ZrTiS4 (zirconium titanium sulfide) [Cmmm, orthorhombic] by MACE-MPA-0 (machine-learned potential) → V/N 21.4 Å³ per atom
Au2InSnSb2 (gold indium tin antimonide) [R3m, rhombohedral], -1.5% uniaxial strain along [0001] by DFT-PBE → V/N 26.2 Å³ per atom
Lu4La2Mn23 [Imm2] by DFT-PBE → formation energy 0.06 eV/atom
monoclinic aluminum orthoniobate, -1% uniaxial strain along [001] by DFT-PBEsol → longest center-to-vertex distance in the O coordination polyhedron 2.175 Å, avg. transverse strain ε_T 0.299 %
Al2AsSb [R3m, rhombohedral], +2.4% biaxial strain in the (10-10) plane by SevenNet-0 (machine-learned potential) → strain energy 8.215 meV/atom, mean in-plane stress σ_∥ (positive = tensile) 2.047 GPa
Ta2Al3C4 [P63/mmc], at 2.5 GPa by DFT-PBEsol → N(E) within ~0.4 eV of E_F 0.139 states/eV per atom
InGaSb2 [P3m1] by revPBE → formation energy -0.14 eV/atom
rhombohedral Al4C3 [R-3m], +1.5% biaxial strain in the (0001) plane by DFT-r2SCAN → V/N 11.7 Å³ per atom; vs measured: unstrained Al4C3 (R-3m): volume = 11.42 Å³/atom (diffraction)
Ga4PAs3 [I-42m, tetragonal], -4.5% biaxial strain in the (001) plane by GFN1-xTB (tight binding) → V/N 22.4 Å³ per atom
CsLaSn2O6 [I-42m] by DFT-r2SCAN (remark: doubtful: it includes the strain energy of another functional's geometry) → formation energy -2.23 eV/atom
Sn3PtS8 [P-3m1] by rVV10 → crystallographic density D_x 4.990 g/cm3, mean NN distance 2.575 Å, a-axis lattice constant 3.709 Å, lattice constant c 22.56 Å, S-site bond length averaged over the 3 nearest neighbours 2.575 Å
SnSSe, 2D sheet by DFT-HSE06 (remark: doubtful) → electron affinity 5.13 eV
lithium nitrate [R-3c, rhombohedral], +2.25% uniaxial strain along [11-20] by GW (G0W0@PBE) → theoretical direct band gap 7.078 eV
4H-carborundum, started as P63mc (form 1) by GW (G0W0@PBE) → theoretical bandgap 3.12 eV; vs measured: band gap = 3.2 eV (4H, 300 K)
Co2Ni2GeSi3 [Pm], -3% biaxial strain in the (100) plane by DFT-PBEsol → a-axis lattice constant 5.389 Å, unit-cell parameter b 3.060 Å, lattice constant c 5.614 Å, crystallographic density D_x 7.034 g/cm3, mean NN distance 2.262 Å, min. Si–1NN distance 2.233 Å
HfNbN2 (hafnium niobium nitride) [P4/mmm, tetragonal], on the lattice of HfZrN2 by DFT-PBE → theoretical bandgap 0.00 eV
MoSiC2 [P3m1, trigonal] by DFT-r2SCAN → formation energy 0.10 eV/atom
Ba2RuSnO6 (barium ruthenium tin oxide) [P4/mmm, tetragonal] by MACE-MPA-0 (machine-learned potential) → elastic tensor component C44 78.01 GPa
RuIr [P-6m2] by PET-OMat-S (machine-learned potential) → V/N 14.1 Å³ per atom
MoWSSe3 [P3m1], -3% uniaxial strain along [0001] by GLLB-SC → conduction-band effective mass 0.70 m₀
Zn2InAlO5 [P63/mmc] by RPBE → theoretical direct band gap 1.952 eV
GeSi5C6 [P3m1], +3% uniaxial strain along [11-20], other dimensions held by DFT (LDA) → directional harmonic mean hole mass ⟨1/m_h*⟩⁻¹ 0.589 m₀, strain energy 13.65 meV/atom, tension-positive uniaxial stress 13.57 GPa
Li2CuClBr2 [P3m1, trigonal] by DFT-HSE06 → theoretical bandgap 3.61 eV
osbornite (titanium(III) nitride), +2% biaxial strain in the (001) plane by DFT-PBEsol → N(E) within ~0.2 eV of E_F 0.422 states/eV per atom, mean carrier speed at the Fermi energy 7.048 10⁵ m/s, strain energy 14.86 meV/atom, mean in-plane stress σ_∥ (positive = tensile) 12.29 GPa
Ca-Zn compound CaZn5 [P6/mmm, hexagonal] by LAK → N(E) within ~0.2 eV of E_F 0.315 states/eV per atom
vanadium(IV) oxide [I4/mmm, tetragonal], +1% uniaxial strain along [001] by DFT-PBEsol → a-axis lattice constant 9.754 Å, lattice constant c 5.835 Å, crystallographic density D_x 1.985 g/cm3, mean NN distance 1.763 Å, min. V–1NN distance 1.762 Å, longest center-to-vertex distance in the V coordination polyhedron 1.764 Å; vs measured: unstrained VO2 (monoclinic, P21/c): density = 4.65 g/cm³ (X-ray density)
half-Heusler TiCoAs [F-43m], +3% shear strain between [001] and [110] by PET-OMAD-S (machine-learned potential) → strain energy 3.550 meV/atom, τ 2.634 GPa
K-Pt-In compound KPtIn [F-43m, cubic] by SevenNet-0 (machine-learned potential) (remark: without LO-TO splitting) → highest Γ-point phonon frequency 157 cm⁻¹
β-manganese monoboride by vdW-DF-cx → N(E) within ~0.2 eV of E_F 0.541 states/eV per atom, spin polarisation near the Fermi level 28.27 %, max. atomic spin moment m_s 1.887 Bohr magnetons
chalcopyrite NaPN2, -1.6% biaxial strain in the (001) plane by DFT-PBE → V/N 11.0 Å³ per atom; vs measured: unstrained NaPN2 (I-42d): volume = 10.78 Å³/atom (diffraction)
Fe2GaSb [P21] by SevenNet-0 (machine-learned potential) (remark: without LO-TO splitting) → highest Γ-point phonon frequency 249 cm⁻¹
W3MoFe8 [P3m1] by SevenNet-0 (machine-learned potential) → formation energy -0.14 eV/atom